Computed values

| Compound | Symmetry | Theory | Charge transfer energy Δ<sub>CT</sub> from the occupied bands to the 4f shell [eV] | Mean lanthanide oxidation state in the Hubbard-I limit |
|---|---|---|---|---|
| YbOCl | R-3m | the Hubbard-I limit (on PBEsol, with multiplets scaled to measurement) | 3.9 | 3 |
| NaEuTiO4 | P4/nmm | the Hubbard-I limit (on PBEsol, with multiplets scaled to measurement) | 2.98 | 3 |
| europium tantalum oxide (EuTaO4) | I41/a | the Hubbard-I limit (on PBEsol, with multiplets scaled to measurement) | 3.46 | 3 |
| double perovskite Ba<sub>2</sub>EuNbO<sub>6</sub> | I4/m | the Hubbard-I limit (on PBEsol, with multiplets scaled to measurement) | 3.3 | 3 |
| EuGeSbO6 | P312 | the Hubbard-I limit (on PBEsol, with multiplets scaled to measurement) | 3.25 | 3 |
| CaEuAlO4 | I4mm | the Hubbard-I limit (on PBEsol, with multiplets scaled to measurement) | 2.8 | 3 |
| EuVO<sub>4</sub> | I4<sub>1</sub>/amd | the Hubbard-I limit (on PBEsol, with multiplets scaled to measurement) | 3.6 | 3 |
| YbSbO<sub>4</sub> | I4<sub>1</sub>/amd | the Hubbard-I limit (on PBEsol, with multiplets scaled to measurement) | 4.4 | 3 |